a Pourbaix diagram (r²SCAN+U, with tabulated energies of ions and oxides) run on LaNiO₃ (R3̄c, no. 167) finished: peak proportion of atoms other than oxygen and hydrogen passing into solution or the gas phase in the 0.6 to 1.5 V window at pH 14 = 50 %, PBR based on oxygen-containing solid products at the largest decomposition driving force (pH 14, 0.6 to 1.5 V) = 1.3, largest thermodynamic driving force for aqueous decomposition at pH 14 over the 0.6 to 1.5 V potential window = 0.19 eV per atom
a Pourbaix diagram (r²SCAN+U, with tabulated energies of ions and oxides) run on Co₃Ni₃O₈ (R3̄m, no. 166) finished: peak proportion of atoms other than oxygen and hydrogen passing into solution or the gas phase in the 0.6 to 1.5 V window at pH 14 = 100 %, PBR based on oxygen-containing solid products at the largest decomposition driving force (pH 14, 0.6 to 1.5 V) = 0.0, largest thermodynamic driving force for aqueous decomposition at pH 14 over the 0.6 to 1.5 V potential window = 0.12 eV per atom
a Pourbaix diagram (r²SCAN+U, with tabulated energies of ions and oxides) run on BaFeNi₃O₈ (C2/m, no. 12) finished: peak proportion of atoms other than oxygen and hydrogen passing into solution or the gas phase in the 0.6 to 1.5 V window at pH 14 = 70 %, PBR based on oxygen-containing solid products at the largest decomposition driving force (pH 14, 0.6 to 1.5 V) = 0.2, largest thermodynamic driving force for aqueous decomposition at pH 14 over the 0.6 to 1.5 V potential window = 0.31 eV per atom
a Pourbaix diagram (r²SCAN+U, with tabulated energies of ions and oxides) run on CoO₃Y (Pnma, no. 62) finished: peak proportion of atoms other than oxygen and hydrogen passing into solution or the gas phase in the 0.6 to 1.5 V window at pH 14 = 50 %, PBR based on oxygen-containing solid products at the largest decomposition driving force (pH 14, 0.6 to 1.5 V) = 1.2, largest thermodynamic driving force for aqueous decomposition at pH 14 over the 0.6 to 1.5 V potential window = 0.10 eV per atom
a Pourbaix diagram (r²SCAN, with tabulated energies of ions and oxides) run on quadruple perovskite CdCu₃Mn₄O₁₂ finished: peak proportion of atoms other than oxygen and hydrogen passing into solution or the gas phase in the 0.6 to 1.5 V window at pH 14 = 100 %, PBR based on oxygen-containing solid products at the largest decomposition driving force (pH 14, 0.6 to 1.5 V) = 0.0, largest thermodynamic driving force for aqueous decomposition at pH 14 over the 0.6 to 1.5 V potential window = 0.14 eV per atom
a Pourbaix diagram (r²SCAN+U, with tabulated energies of ions and oxides) run on Fe₂Ni₃O₈Ti (P4₃32, no. 212) finished: peak proportion of atoms other than oxygen and hydrogen passing into solution or the gas phase in the 0.6 to 1.5 V window at pH 14 = 33 %, PBR based on oxygen-containing solid products at the largest decomposition driving force (pH 14, 0.6 to 1.5 V) = 1.2, largest thermodynamic driving force for aqueous decomposition at pH 14 over the 0.6 to 1.5 V potential window = 0.07 eV per atom